At the r2SCAN+D3(BJ) level, ZrSn2S4Se2 (P3m1) (at 3 GPa) shows an a of 3.669 Å, a c of 17.07 Å, a volumetric mass density of 5.132 g cm⁻³, a mean nearest-neighbour distance of 2.581 Å, a minimum distance from Zr to its nearest neighbors of 2.539 Å and a longest Zr–X distance (X = first-shell neighbor) of 2.672 Å.
According to r2SCAN, NbCo3 (Fmmm) has an a of 5.103 Å, a b lattice parameter of 5.104 Å, a c of 7.473 Å, a volumetric mass density of 9.203 g cm⁻³, a mean nearest-neighbour distance of 2.552 Å and a mean interatomic distance between cobalt and its 12 nearest neighbouring atoms of 2.582 Å.
At the HSE06 level, Cd₃Zn₂Se₂Te₃ (R3m) (biaxial ε∥ = +1.5%, (0001) plane) shows an a of 4.468 Å, a c of 53.42 Å, a volumetric mass density of 5.441 g cm⁻³, a mean nearest-neighbour distance of 2.650 Å, a minimum distance from Se to its nearest neighbors of 2.470 Å and a longest Se–X distance (X = first-shell neighbor) of 2.706 Å.
According to r2SCAN, LaPdCu2 (R3m) has an a of 4.264 Å, a c of 14.74 Å, a volumetric mass density of 7.994 g cm⁻³ and a mean nearest-neighbour distance of 2.627 Å.
At the r2SCAN level, Al₃AsSb₂ (P3m1) (at 1 GPa) shows an a of 4.233 Å, a c of 10.38 Å, a volumetric mass density of 4.119 g cm⁻³, a mean nearest-neighbour distance of 2.554 Å, a minimum distance from As to its nearest neighbors of 2.455 Å and a longest As–X distance (X = first-shell neighbor) of 2.546 Å.
At the r2SCAN+D3(BJ) level, ZnN6 (P21/c) (+1.5% biaxial strain in the (100) plane) shows an a of 3.429 Å, a b lattice parameter of 16.35 Å, a c of 7.420 Å, a volumetric mass density of 2.579 g cm⁻³, a mean nearest-neighbour distance of 1.278 Å and a minimum distance from Zn to its nearest neighbors of 1.976 Å. Experiment gives ZnN6 (P21/c) a = 3.459, b = 16.261 Å (experimental cell quoted from ICSD 430428, on the paper's own axes).
According to PBEsol, Ba₃CaMg₂ (P4/mmm) has an a of 4.252 Å, a c of 14.22 Å, a volumetric mass density of 3.233 g cm⁻³, a mean nearest-neighbour distance of 3.757 Å and a mean interatomic distance between barium and its 8 nearest neighbouring atoms of 3.836 Å.
According to r2SCAN, FrIBrCl (R3m) has an a of 6.579 Å, a c of 12.79 Å, a volumetric mass density of 4.836 g cm⁻³, a mean nearest-neighbour distance of 2.890 Å and a mean interatomic distance between iodine and its 2 nearest neighbouring atoms of 2.641 Å.
At the r2SCAN level, LaAlB₂O₆ (R3̄) shows an a of 4.804 Å, a c of 15.83 Å, a volumetric mass density of 4.464 g cm⁻³ and a mean nearest-neighbour distance of 1.537 Å.
According to r2SCAN, InGaPSb (P3m1) (biaxial ε∥ = -1%, (0001) plane) has an a of 4.182 Å, a c of 7.123 Å, a volumetric mass density of 5.191 g cm⁻³, a mean nearest-neighbour distance of 2.553 Å, a minimum distance from In to its nearest neighbors of 2.549 Å and a longest In–X distance (X = first-shell neighbor) of 2.721 Å.
At the r2SCAN level, bct Sn (I4/mmm) shows an a of 3.963 Å, a c of 3.451 Å, a volumetric mass density of 7.276 g cm⁻³ and a mean nearest-neighbour distance of 3.291 Å. Measurements on it find a = 3.182, c = 5.831 Å (diffraction). Measurements on Sn (β (white), I41/amd) find a density of 7.31 g/cm³ (293 K).
At the r2SCAN level, GaAl₃P₂As₂ (Amm2) (at 6 GPa) shows an a of 3.857 Å, a b lattice parameter of 7.712 Å, a c of 10.90 Å, a volumetric mass density of 3.712 g cm⁻³, a mean nearest-neighbour distance of 2.347 Å and a minimum distance from Ga to its nearest neighbors of 2.338 Å.
At the r2SCAN level, CsSnSbBr6 (P312) shows an a of 7.498 Å, a c of 8.083 Å, a volumetric mass density of 3.598 g cm⁻³ and a mean nearest-neighbour distance of 2.936 Å.
At the r2SCAN level, MoPt2-type VPt2 (Immm) shows an a of 2.724 Å, a b lattice parameter of 3.790 Å, a c of 8.371 Å, a volumetric mass density of 16.95 g cm⁻³ and a mean nearest-neighbour distance of 2.687 Å. Experimentally, it has a = 2.724 Å (X-ray powder diffraction, on the paper's own axes).
At the PBEsol level, MgPb₂SnSe₄ (C2/m) shows an a of 13.93 Å, a b lattice parameter of 4.173 Å, a c of 7.252 Å, a volumetric mass density of 6.988 g cm⁻³, a mean nearest-neighbour distance of 2.863 Å and a lattice angle β of the conventional cell of 100.1 deg.
According to r2SCAN, Sn₂Ge₂STe₃ (R3m) has an a of 4.233 Å, a c of 44.38 Å, a volumetric mass density of 5.771 g cm⁻³, a mean nearest-neighbour distance of 2.847 Å, a minimum distance from Sn to its nearest neighbors of 2.737 Å and a longest Sn–X distance (X = first-shell neighbor) of 3.444 Å.